Crystal & Symmetry & System & Functional & Remark & Result & experiment \\
\hline
hexagonal MoVS$_{2}$Te$_{2}$ & P$\bar{6}$m2, no. 187 & - & PET-OMat-S (machine-learned potential) & doubtful: it includes the strain energy of another functional's geometry & energy of formation -0.49 eV per atom & - \\
cubic barium dichloride & - & - & LDA & - & elastic Debye temperature 203.9 K & - \\
trigonal Pd$_{3}$In$_{5}$Al & P3m1, no. 156 & - & MACE-MPA-0 (machine-learned potential) & - & energy of formation -0.41 eV per atom & - \\
rhombohedral InGaNAs & R3m, no. 160 & - & r2SCAN & - & volume 19.1 Å³ per atom & - \\
hexagonal close-packed magnesium metal & - & -0.8% equibiaxial strain in (11$\bar{2}$0) & vdW-DF-cx & - & lowest optical phonon at the zone centre (negative if imaginary) 144.7 cm⁻¹ & - \\
berlinite aluminum orthophosphate & P3$_{1}$21, no. 152 & - & PBE & doubtful & hole mass (harmonic mean over directions) 3.891 m_e & - \\
bcc Fe & Im-3m & - & LDA & - & net moment 1.95 μB per atom & saturation moment per atom = 2.216 μB (extrapolated to 0 K) \\
Hf3NbN4 & Cmmm & - & PET-OMAD-S (machine-learned potential) & - & volume 11.2 Å³ per atom & - \\
Sn3SiO8 & R-3 & - & LDA & - & energy of formation -2.14 eV per atom & - \\
alpha-sodium metaaluminate & - & in the unit cell of CuAlO$_{2}$ & revPBE & - & theoretical smallest direct gap 2.783 eV & - \\
rhombohedral CdZn$_{4}$Se$_{5}$ & R3m, no. 160 & - & PBEsol & - & mean electron mass 0.08 electron masses & - \\
monoclinic RuNi$_{3}$GeSi$_{3}$ & Pm, no. 6 & - & PBE & - & volume 13.0 Å³ per atom & - \\
FeB-type titanium monosilicide & Pnma, no. 62 & uniaxial [100] strain of -3%, laterally clamped & LDA & - & density of states within about 0.2 eV of the Fermi level 0.284 states/eV per atom; energy relative to the unstrained cell 10.60 meV/atom; uniaxial stress, positive in tension -7.913 GPa & - \\
Mo3SnS4Se4 & Pmm2 & -2.25% biaxial strain in the (010) plane, other dimensions held & PBE+D3(BJ) & - & mean distance to the nearest neighbour 2.461 Å; shortest distance from Se to its first shell of neighbours 2.518 Å; longest distance from Se to its first shell of neighbours 2.697 Å & - \\
ZrSnSe4 & - & sheet, on the lattice of ZrSnS4 & WC+SOC & - & density of states within about 0.2 eV of the Fermi level 0.193 states/eV per atom & - \\
orthorhombic RhAuRuAl & Pmmm, no. 47 & under 9 GPa & PBE & - & density of states within about 0.2 eV of the Fermi level 0.702 states/eV per atom; mean Fermi velocity 3.886 10⁵ m/s & - \\
BiNbO4 & Cmmm & - & HSE06@PBE & - & theoretical band gap 2.72 eV & BiNbO4 (phase not stated): band gap = 2.6 eV \\
orthorhombic Sn$_{2}$Ge$_{5}$Si & Aem2, no. 39 & - & GFN1-xTB (tight binding) & - & volume 25.6 Å³ per atom & - \\
trigonal Al$_{2}$InGa$_{3}$Sb$_{6}$ & P31m, no. 157 & -2.4% equibiaxial strain in (0001) & MACE-MPA-0 (machine-learned potential) & - & volume 29.7 Å³ per atom & - \\
W2Mg3 & Fmmm & on the lattice of W2Al3 & WC & - & theoretical band gap 0.00 eV & - \\
cubic LiPb & Fd$\bar{3}$m, no. 227 & - & LDA & - & density of states within about 0.2 eV of the Fermi level 0.425 states/eV per atom; mean Fermi velocity 6.181 10⁵ m/s & - \\
wurtzite LiBr & P63mc & -4.5% uniaxial strain along [1-100] & PBEsol & - & energy relative to the unstrained cell 2.535 meV/atom; uniaxial stress, positive in tension -0.672 GPa & - \\
Zr5Bi3As & P63/mcm & - & PBE & - & lattice constant a 8.809 Å; lattice constant c 6.085 Å; density 9.403 g/cm³; mean distance to the nearest neighbour 2.908 Å & - \\
cubic rubidium cadmium trifluoride & Pm$\bar{3}$m, no. 221 & - & GW (G0W0@PBE) & - & theoretical band gap 5.95 eV & - \\
Co9PtNi2 & P4/mmm & +4.5% biaxial strain in the (001) plane & EAM (force field) & - & energy relative to the unstrained cell 13.82 meV/atom; mean in-plane stress, positive in tension 3.227 GPa & - \\
orthorhombic Li$_{2}$Ni$_{2}$Ge$_{2}$O$_{7}$ & Ama2, no. 40 & - & r2SCAN & - & net moment 0.00 μB per atom & - \\
orthorhombic WZrTi$_{2}$Si$_{8}$ & Amm2, no. 38 & in the unit cell of HfZrTi$_{2}$Si$_{8}$ & r²SCAN+SOC & - & density of states within about 0.4 eV of the Fermi level 0.399 states/eV per atom & - \\
tetragonal Cu$_{2}$NF & P$\bar{4}$m2, no. 115 & under 5 GPa & PBEsol & - & volume 11.0 Å³ per atom & - \\
wurtzite aluminium nitride & - & - & GW (G0W0@PBE) & - & theoretical band gap 5.78 eV & band gap = 6.3 eV (wurtzite, 298 K) \\
open-framework elemental silicon (Si24) & - & -3% equibiaxial strain in (100) & HSE06@PBE & doubtful: the step to a band edge, which was taken from another method's bands, may not hold here & theoretical smallest direct gap 0.894 eV & unstrained Si (Cmcm): smallest direct gap = 1.51 eV (single crystal, optical absorption) \\
monoclinic HfSSe & C2/m, no. 12 & under 3 GPa & rev-vdW-DF2 & - & theoretical band gap 0.22 eV & - \\
tetragonal LaPd$_{2}$P$_{2}$ & I4/mmm, no. 139 & +3.6% equibiaxial strain in (001) & r2SCAN & - & volume 18.3 Å³ per atom & - \\